Simulation summary

Compound, Space group, Method, Result, lab value
B2 CoFe, Pm-3m, PET-OMat-S (machine-learned potential), average volume per atom 11.5 Å³/atom, volume = 11.66 Å³/atom (diffraction)
Mo5Fe, C2/m, MACE-MPA-0 (machine-learned potential), heat of formation 0.10 eV per atom, -
CsBrF2, R-3m, SOGGA, heat of formation -1.85 eV per atom, -
Mg3CdZn2Se6, Cm, DFT-PBEsol, average volume per atom 25.2 Å³/atom, -